Simulation summary

Sn2PbSrO6 (space group Pmm2, no. 25) was studied in GGA-PBE, where its ρ_calc equals 7.438 g/cm^3, its mean distance to the closest neighbouring atom equals 2.171 angstrom, its a equals 4.114 angstrom, its lattice constant b equals 8.242 angstrom, its cell length c equals 4.136 angstrom and its average nearest-neighbor distance at the 6-coordinate Sn site equals 2.068 angstrom.
MgCr6Al2GaAs3 (space group P-6m2) (+1% biaxial strain in the (0001) plane, other dimensions held) was studied in PET-OMAD-S (machine-learned potential), where its strain energy equals 3.292 meV per atom and its mean in-plane stress σ_∥ (positive = tensile) equals 3.748 GPa.
Zn3Hg2S4Se (space group R3m, no. 160) was studied in PET-MAD-S 1.6 (machine-learned potential), where its C44 equals 19.90 GPa.
CuPS2 (space group Pnma, no. 62) was studied in PBE+D3(BJ), where its ΔE_f equals -0.2 eV per atom.
Within r²SCAN, Hf2ScKO6 (space group Amm2, no. 38) is found to have an atomic volume of 14 Å³/atom.
As measured, unstrained Na2CO3 (C2/m) has a density of 2.53 g/cm³ (specific gravity). As measured, unstrained Na2CO3 (α, Na2SO4(I) type, P63/mmc) has a = 5.22, c = 6.75 Å (high-temperature hexagonal phase). α-sodium carbonate ((0001)-plane biaxial strain: +1.5%) was studied in GGA-PBE, where its a equals 5.352 angstrom, its cell length c equals 6.248 angstrom, its ρ_calc equals 2.271 g/cm^3, its mean distance to the closest neighbouring atom equals 1.710 angstrom, its shortest C nearest-neighbour distance equals 1.299 angstrom and its distance from C to its farthest first-shell neighbor equals 1.299 angstrom.
Within LDA, an isolated sheet of PtSSe (remark: doubtful) is found to have an E_vac − E_F of 4.9 eV.
Within r²SCAN, AcCl3 (actinium chloride) (space group P6_3/m, no. 176) is found to have a lowest optical phonon frequency at Γ (imaginary shown as negative) of 64.15 cm-1, a mean electronic dielectric constant ε_∞ of 3.202, a polarization-averaged long-wavelength refractive index of 1.789 and an optical birefringence (extraordinary minus ordinary) of 0.065.
Within GGA-PBE, Co7Ta4Ge6 (space group Im-3m, no. 229) is found to have a ΔE_f of -0.3 eV per atom.
Within GGA-PBEsol, an isolated sheet of MoWSe3Te (uniaxial strain of -0.75% in the sheet plane, transverse to the shortest primitive vector) is found to have a calculated energy band gap of 1.4 eV.
Cd4S3Te (space group P3m1, no. 156) ((0001)-plane biaxial strain: -1.2%) was studied in Stillinger-Weber (force field), where its lowest optical phonon frequency at Γ (imaginary shown as negative) equals 49.52 cm-1.
When AlPS4 (P222) is measured, the volume is 23.99 Å³/atom (diffraction). Within PBE+D3(BJ), AlPS4 (space group I222) is found to have an atomic volume of 24 Å³/atom.